When gamma′-AlNi$_{3}$ is calculated with r2SCAN, the DOS within ~0.2 eV of E$_{F}$ is 0.586 states/eV per atom, the average band velocity magnitude at E$_{F}$ is 3.092 10⁵ m/s, the spin polarisation near the Fermi level is -63.97 % and the largest atomic spin magnetic moment is 0.328 Bohr magnetons. As measured, it has an ordered moment of 0.075 μB (cubic Cu3Au type (L1_2), for Ni, magnetisation).
We ran r2SCAN on VZrN$_{2}$ [R-3m] (on the lattice of ZrTiN2) and found that its DOS within ~0.2 eV of E$_{F}$ is 0.513 states/eV per atom and its average band velocity magnitude at E$_{F}$ is 4.399 10⁵ m/s.
We ran PBEsol on TaWN2 [P3m1] (+1.6% biaxial strain in the (0001) plane, other dimensions held) and found that its DOS within ~0.2 eV of E$_{F}$ is 0.637 states/eV per atom, its E(ε) − E(0) is 10.16 meV per atom and its avg. in-plane stress (+ = tension) is 7.883 GPa.
When SrZrC2I2 [Cm] (+2.4% biaxial strain in the (001) plane) is calculated with PBEsol, the DOS within ~0.2 eV of E$_{F}$ is 0.331 states/eV per atom.